PET-OMat-S (machine-learned potential) run on Pd2ScCaAs2 (P-3m1) finished: average volume per atom = 19.5 Å³ per atom
r2SCAN run on Y2Si2O7 (P2_1/m) finished: average volume per atom = 12.9 Å³ per atom; vs experiment: volume = 12.79 Å³/atom (diffraction)
PBEsol run on MnFe2PtNi2 (P2/m) finished: average volume per atom = 11.9 Å³ per atom
r2SCAN run on LuZnSn2 (P4/nmm) finished: average volume per atom = 22.2 Å³ per atom
r2SCAN run on Co7Zr (Fm-3m) finished: average volume per atom = 12.1 Å³ per atom
PET-OMat-S (machine-learned potential) run on Pb3Ge3S2Se4 (P-3m1) finished: average volume per atom = 25.3 Å³ per atom
MACE-MPA-0 (machine-learned potential) run on IrCsS2 (R3m) finished: average volume per atom = 23.4 Å³ per atom
HSE06+D3 run on SnTeS4 (P2/m) finished: average volume per atom = 24.2 Å³ per atom
LDA run on Ga2CS (I-42d) finished: average volume per atom = 15.7 Å³ per atom
GAM run on rock-salt TlCl (Fm-3m), +2% biaxial strain in the (110) plane finished: average volume per atom = 36.9 Å³ per atom; vs experiment: unstrained TlCl (Pm-3m): volume = 29.68 Å³/atom (diffraction)
HSE06 run on CoTi2 (I4/mmm) finished: average volume per atom = 14.8 Å³ per atom; vs experiment: CoTi2 (Fd-3m): volume = 12.70 Å³/atom (diffraction)
PBEsol run on TiTa2Nb4 (C2/m) finished: average volume per atom = 17.4 Å³ per atom